First-principles data

As measured, Be3N2 (Ia-3) has a band gap of 3.8 eV (film, ellipsometry). Calculations on Be3N2 (space group P63/mmc) (+3% biaxial strain in the (0001) plane) with HSE yield a calculated bandgap of 4.76 eV.
Experimentally, BrI (Cmc21) has a formation enthalpy of -10.5 kJ/mol (298 K). Calculations on BrI (space group Cmcm) (Cmc21 symmetry before relaxation) with HSE06+D3(BJ) (remark: doubtful: it includes the strain energy of another functional's geometry) yield a formation energy of -0.35 eV per atom.
With r²SCAN, we obtain for RbTlCu2H4 (space group F-43m) (on the lattice of RbKCu2H4) an electron effective mass m* of 0.38 m₀.
With GGA-PBEsol, we obtain for Y$_3$Ta$_2$N$_5$O$_2$ (space group I4/mmm) (same cell size and shape as La$_3$Ta$_2$N$_5$O$_2$) a harmonic average of the effective mass of holes over crystal directions of 0.855 m₀.